Simulation summary

compound; space group; case; functional; remark; result; experiment
TaNbO5; Pmn21; -; HSE06@PBE; -; theoretical E_g 3.93 eV; -
Al₃Ga₂InP₆; No. 6; -; HSE06@PBE; -; theoretical E_g 2.15 eV; -
MoOS; P4/nmm; -; WC; -; wavenumber of the lowest-lying optical phonon at the Brillouin zone centre (negative if imaginary) 104.8 cm-1; -
Mg₁₄SbSn; No. 38; +1.2% (001) biaxial strain; GGA-PBEsol; -; volume per atom 23.1 Å³/atom; -
O₄TiW; No. 65; -; GGA-PBE; -; "density 7.412 g/cm³; mean NN distance 1.989 Å; a-axis lattice constant 6.676 Å; b-axis length 6.917 Å; c 2.869 Å; average distance from the W site to its 6 nearest neighbors 2.010 Å"; -
CsF₆HgMnRb; No. 119; -; LDA+U; -; magnetic moment per atom 0.30 μB/atom; -
AlAs₃Ga₂; No. 8; -; GFN1-xTB (tight binding); -; bulk modulus B_0 59 GPa; -
C₃NTi₄; No. 166; -; MACE-MPA-0 (machine-learned potential); -; volume per atom 10.0 Å³/atom; -
AgCoO₂; No. 166; uniaxial strain ∥ [0001]: +0.75%; GGA-PBEsol; -; "a-axis lattice constant 2.837 Å; c 18.50 Å; density 7.679 g/cm³; mean NN distance 1.954 Å; minimum distance from Ag to its nearest neighbors 2.132 Å; longest Ag bond length in the first coordination shell 2.132 Å"; unstrained AgCoO2 (3-layer polytype, R-3m): a = 2.873, c = 18.336 Å (powder)
FeNi₅; No. 164; uniaxial strain ∥ [0001]: -1.2%; PET-OMat-S (machine-learned potential); -; "strain energy E_s 1.609 meV/atom; uniaxial stress σ (positive in tension) -3.980 GPa"; -
Br₃ClK₄; No. 221; -; PBEsol+D3; -; formation energy per atom -2.01 eV atom⁻¹; -
Cs2NaCoF6; R-3m; -0.5% biaxial strain in the (0001) plane; GGA-PBEsol; -; magnetic moment per atom 0.40 μB/atom; -
KCrAs2O7; C2; -4.5% biaxial strain in the (001) plane; GGA-PBEsol; doubtful: the cells may differ in a second way, such as a distortion that only some of them made, so their differences needn't come from the stated change; volume per atom 17.1 Å³/atom; -
YGa2BN4; P3m1; on the lattice of ScGa2BN4; GW (G0W0@PBE); -; theoretical direct gap E_g,dir 2.979 eV; -
Pt₃SSe₅; No. 156; -; LDA+SOC; -; theoretical E_g 0.00 eV; -
Al₂CuRh; No. 123; -; MACE-MPA-0 (machine-learned potential); -; wavenumber of the lowest-lying optical phonon at the Brillouin zone centre (negative if imaginary) 105.0 cm-1; -